{"formula": "rhombohedral Bi2Se3", "sg": "R-3m, no. 166", "case": "nanosheet, layer count 1", "xc": "DFT (LDA)", "electron affinity [eV]": 5.36}
{"formula": "InAlP2", "sg": "R3m", "case": "(11-20) surface, 8.0 Å film", "xc": "DFT (LDA)", "electron affinity [eV]": 4.39}
{"formula": "ordered GaTe0.5S0.5", "case": "nanosheet", "xc": "DFT-PBE", "remark": "doubtful", "electron affinity [eV]": 3.98}
{"formula": "BiSb3Te6", "sg": "Cm, no. 8", "case": "nanosheet, number of layers: 2", "xc": "PBE+D3(BJ)", "electron affinity [eV]": 4.30}
{"formula": "ordered Sn0.25Si0.75(11-20) surface", "sg": "R3m, no. 160", "case": "H-passivated thin film, t = 4.1 Å", "xc": "DFT-PBE", "electron affinity [eV]": 3.06}
{"formula": "theta-Al2O3(001) surface", "case": "slab thickness = 10.9 Å", "xc": "r²SCAN+D4", "electron affinity [eV]": 3.39, "lab value": "Al2O3 (phase not stated): electron affinity 1.92 eV"}
{"formula": "BiSb3Se2Te4", "sg": "Cm", "case": "sheet, 1 layer", "xc": "PBE+D3(BJ)", "electron affinity [eV]": 4.27}
{"formula": "B1 MgO(001) surface", "case": "slab thickness = 8.5 Å", "xc": "HSEsol", "electron affinity [eV]": 1.50, "lab value": "MgO (Fm-3m): electron affinity 0.85 eV"}
{"formula": "Mg2SnS3", "sg": "P-3m1", "case": "(10-10) surface, 16.4 Å film", "xc": "HSE06@PBE", "electron affinity [eV]": 2.93}
{"formula": "ZrSSe", "sg": "P3m1, no. 156", "case": "nanosheet, layer count 1", "xc": "rev-vdW-DF2", "remark": "doubtful", "electron affinity [eV]": 5.32}
{"formula": "ordered GaTe0.5Se0.5", "sg": "R3m, no. 160", "case": "nanosheet, number of layers: 2", "xc": "r²SCAN+D4", "remark": "doubtful", "electron affinity [eV]": 3.66}
{"formula": "Pb2PF", "sg": "R-3m", "case": "(11-20) surface, 4.2 Å film", "xc": "DFT-PBE", "electron affinity [eV]": 2.99}
{"formula": "Sb2SeS2", "case": "nanosheet", "xc": "HSE06@PBE", "remark": "doubtful", "electron affinity [eV]": 3.98}
{"formula": "monoclinic InSe", "case": "nanosheet, number of layers: 2", "xc": "PBE+D3", "electron affinity [eV]": 3.94, "lab value": "InSe (layered, R3m): electron affinity 4.45 eV (few layers)"}
{"formula": "ordered AlP0.5Sb0.5(11-20) surface", "sg": "P3m1, no. 156", "case": "slab thickness = 4.1 Å", "xc": "HSEsol", "electron affinity [eV]": 3.64}
{"formula": "2H-CuGaO2(10-10) surface", "sg": "P6_3/mmc, no. 194", "case": "slab thickness = 12.7 Å", "xc": "B3LYP+D4", "electron affinity [eV]": 3.25}